First-principles data

Crystal; Space group; Case; Functional; Remark; Result; measured
NaReS4; I41/amd; -; PBEsol; doubtful: it includes the strain energy of another functional's geometry; ΔHf -0.4 eV/atom; -
BaSiN2; P-6m2; -; rev-vdW-DF2; -; "calculated density 3.519 g cm⁻³; mean NN distance 2.229 Å; unit-cell edge length a 3.861 Å; cell length c 7.070 Å; average distance from the Ba site to its 3 nearest neighbors 2.229 Å"; -
trigonal Se; P3221; +1% biaxial strain in the (0001) plane; PET-OMat-S+D3(BJ) (machine-learned potential); -; mean atomic volume 26 Å^3/atom; unstrained Se (P3121): volume = 26.10 Å³/atom (diffraction)
WMo2VS8; Imm2; -; GFN1-xTB (tight binding); doubtful: it relaxed to a cell whose proportions differ from the given one's by over 8%; lowest Γ-point phonon frequency excluding acoustic modes (imaginary reported as negative) 17.59 cm-1; -
ordered Hf0.25Zr0.5Ti0.25O2; Pm; -1% strain applied along the [001] axis; PBEsol; -; electron effective mass m* 1.12 m_e; -
GeO; P4/nmm; at 1.5 GPa; rev-vdW-DF2; without LO-TO splitting; highest-frequency Γ mode without LO–TO splitting 485 cm-1; -
LaScO3; I4/mcm; -; SevenNet-0 (machine-learned potential); -; lowest Γ-point phonon frequency excluding acoustic modes (imaginary reported as negative) -172.8 cm-1; -
ordered Ge0.25Si0.75; P3m1; (0001) in-plane biaxial strain of -1.5%; LDA; -; "elastic strain energy 6.475 meV/atom; average in-plane stress (σxx + σyy)/2 (tensile > 0) -3.490 GPa"; -
LiPbLaHf3O9; P3m1; -; HSE06; -; theoretical minimum direct energy gap 5.390 eV; -
Ba2PbSnO6; P4/mmm; (001) in-plane biaxial strain of -0.5%; SevenNet-l3i5 (machine-learned potential); -; mean atomic volume 16 Å^3/atom; -
ordered In0.25Ga0.75Se0.5S0.5; P3m1; -; LDA; -; theoretical minimum direct energy gap 0.869 eV; -
ZrTaNb2N4; R-3m; -; PBEsol; -; "calculated density 9.879 g cm⁻³; mean NN distance 2.193 Å; unit-cell edge length a 3.127 Å; cell length c 30.61 Å; average distance from the Zr site to its 6 nearest neighbors 2.248 Å"; -
BAlAs2; P3m1; -; PBE; -; bulk modulus B0 84 GPa; -
ordered Ge0.5Si0.5O2; Cmmm; +2% (001) biaxial strain, out-of-plane dimension fixed; PET-OMat-S (machine-learned potential); -; "elastic strain energy 9.401 meV/atom; average in-plane stress (σxx + σyy)/2 (tensile > 0) 7.954 GPa"; -
CoZn2O3; Cmc21; ferromagnetic order; PBE; -; maximum spin magnetic moment on a single atom 2.529 μB; -
ordered In0.75Ga0.25Se0.75S0.25; P3m1; (0001) in-plane biaxial strain of -1%; PBE+D3(BJ); -; mean atomic volume 27 Å^3/atom; -
spinel CdCr2S4; Fd-3m; (001) in-plane biaxial strain of +1.5%; PBE; -; electron effective mass m* 0.25 m_e; -
Zr2N2O; P21/m; (001) in-plane biaxial strain of -1.5%; PBE; -; "distance from zirconium to the furthest atom in its first coordination sphere 2.307 Å; ε⊥ (normal to the (001) plane) 1.396 %"; -
Sr2Pd2In; C2/c; +1.6% uniaxial strain along [001]; r2SCAN; -; mean atomic volume 26 Å^3/atom; unstrained Sr2Pd2In (C2/c): volume = 25.54 Å³/atom (diffraction)
V2NbN3; P-6; (0001) in-plane biaxial strain of +0.75%; r2SCAN; -; "unit-cell edge length a 5.046 Å; cell length c 2.777 Å; calculated density 6.421 g cm⁻³; mean NN distance 1.967 Å; minimum distance from Nb to its nearest neighbors 2.143 Å; distance from niobium to the furthest atom in its first coordination sphere 2.143 Å"; -
GeIn2STe3; -; 2D sheet; PBE; -; N(E) within ~0.2 eV of EF 0.269 states/eV per atom; -
TiPtS4; P2/m; -; PBE+D3(BJ); -; mean atomic volume 18 Å^3/atom; -
ordered Mg0.75Zn0.25S; Pm-3m; (001) in-plane biaxial strain of -2.25%; r2SCAN0; doubtful: the step to a band edge, which was taken from another method's bands, may not hold here; theoretical VBM–CBM gap 2.2 eV; -
HgF2; P42/mnm; -; GW (G₀W₀@PBE); -; theoretical VBM–CBM gap 3.7 eV; -
Al3PNSb; P3m1; -; PBE; -; lowest Γ-point phonon frequency excluding acoustic modes (imaginary reported as negative) 56.48 cm-1; -
B2NAs; P-3m1; with the lattice vectors of B2NP; rev-vdW-DF2; -; "mean NN distance 1.915 Å; average distance from the As site to its 6 nearest neighbors 2.217 Å"; -
SnWS2Se2; P2/m; -; rev-vdW-DF2; -; average distance from the W site to its 6 nearest neighbors 2.468 Å; -
HfSnSi2O8; Pm; +3% (001) biaxial strain, out-of-plane dimension fixed; PBEsol; -; theoretical VBM–CBM gap 1.9 eV; -
InSn; P63/mmc; (11-20) in-plane biaxial strain of +1%; PBE+D3; -; N(E) within ~0.2 eV of EF 0.545 states/eV per atom; -
RbAlPBr; Cc; +1.5% (100) biaxial strain, out-of-plane dimension fixed; HSE06; -; theoretical VBM–CBM gap 2.8 eV; -
elpasolite Cs2NaBiF6; -; -; PBEsol; -; mean atomic volume 19 Å^3/atom; volume = 19.40 Å³/atom (diffraction)
LiNbO3; P21/c; +1% strain applied along the [010] axis; PET-OMat-S (machine-learned potential); -; "elastic strain energy 0.439 meV/atom; applied uniaxial stress (σ > 0 for tension) 1.117 GPa"; -